We ran PBE on Al2O3 (alumina) (R3m) and found that its static permittivity is 14. In the lab, Al2O3 (R-3c) shows a static permittivity of 9.4 (96% alumina ceramic).

We ran LDA on ordered Sr0.5Ca0.5S (R-3m) and found that its static permittivity is 11.

When AlBNP (P3m1) (-3% (0001) biaxial strain) is calculated with PBE (remark: doubtful), the static permittivity is 10.

We ran LDA on HfSiO4 (I-4m2) (-0.75% biaxial strain in the (001) plane) and found that its static permittivity is 12. Measurements on unstrained HfSiO4 (I41/amd) find a static permittivity of 9.71 (powder, LCR meter at 1 MHz).

We ran PBE on Ga2AlN3 (R3) and found that its static permittivity is 10.

We ran PBEsol on Mg2ZnO3 (P-3m1) (+1.5% (0001) biaxial strain, out-of-plane dimension fixed) and found that its static permittivity is 16.

When ice VIII (H2O) (I41/amd) (+1% biaxial strain in the (001) plane, other dimensions held) is calculated with PBE+D3(BJ), the static permittivity is 5. In the lab, unstrained H2O (ice Ih, P63/mmc) shows a static permittivity of 96.5 (273.15 K).

When SrBi2O6 (P-31m) is calculated with PBEsol, the static permittivity is 12.

When MgCdSSe (P3m1) (+1.2% biaxial strain in the (10-10) plane) is calculated with PBE (remark: doubtful), the static permittivity is 9.

When Al2NbSbO8 (Cm) is calculated with PBEsol, the static permittivity is 12.

We ran PBEsol on InGaSe2 (Pmn21) (remark: doubtful) and found that its static permittivity is 22.

When Rb2TiF6 (P-3m1) is calculated with PBE, the static permittivity is 9.

When zinc-blende gallium phosphide is calculated with PBE, the static permittivity is 13. As measured, GaP (F-43m) has a static permittivity of 11.1 (cubic).

When rock-salt cesium fluoride (Fm-3m) (+4.5% (001) biaxial strain) is calculated with LDA, the static permittivity is 14. As measured, unstrained CsF (Fm-3m) has a static permittivity of 7.27 (4.2 K).

When Y2ScAlN4 (Cm) is calculated with PBEsol (remark: doubtful), the static permittivity is 45.

When YInN2 (P4/nmm) (+1.5% (001) biaxial strain) is calculated with r2SCAN (remark: doubtful), the static permittivity is 139.

When SrSnO3 (strontium stannate) (Pm-3m) (at 20 GPa) is calculated with PBEsol, the static permittivity is 29. In experiments on SrSnO3 (Pnma) at ambient pressure, the static permittivity is 12 (ceramic).

When HgAs2O6 (P-31m) (+1.5% (0001) biaxial strain) is calculated with PBEsol (remark: doubtful), the static permittivity is 14.

When GaAlP2 (P-4m2) is calculated with PBEsol, the static permittivity is 12.

When SnSiO4 (Cmmm) (+1.5% biaxial strain in the (001) plane, other dimensions held) is calculated with PBE, the static permittivity is 15.

We ran LDA on ordered AlP0.5As0.5 (P3m1) (+2% (0001) biaxial strain) and found that its static permittivity is 11.

We ran PBEsol on MgZnO2 (Pmm2) and found that its static permittivity is 16.

When LuYO3 (P3m1) is calculated with PBEsol, the static permittivity is 19.

When ordered AlP0.25As0.75 (Amm2) is calculated with PBE, the static permittivity is 11.

We ran PBEsol on HfZrTi2O8 (Cm) (uniaxial strain ε = -1% along [010]) and found that its static permittivity is 20.

When ordered Zr0.75Hf0.25O2 (P-43m) is calculated with PBEsol, the static permittivity is 38.

We ran PBE on ordered Cd0.5Zn0.5Se (P3m1) (remark: doubtful) and found that its static permittivity is 12.

We ran PBEsol on alpha-calcium fluoride (shear strain of +4.5% between the [001] and [110] directions) and found that its static permittivity is 8. In experiments on unstrained CaF2 (Fm-3m), the static permittivity is 6.7.

We ran LDA on CeOS (F-43m) (remark: doubtful) and found that its static permittivity is 54.

When CdZnSeTe (P3m1) is calculated with PBEsol (remark: doubtful), the static permittivity is 11.

When 3R-MoSSe (R3m) (-2% uniaxial strain along [11-20]) is calculated with PBE+D3(BJ), the static permittivity is 14.

We ran PBEsol on rutile-type ZrO2 (P42/mnm) (-1% biaxial strain in the (001) plane) and found that its static permittivity is 35. Measurements on unstrained ZrO2 (phase not stated) find a static permittivity of 25 (approximate value).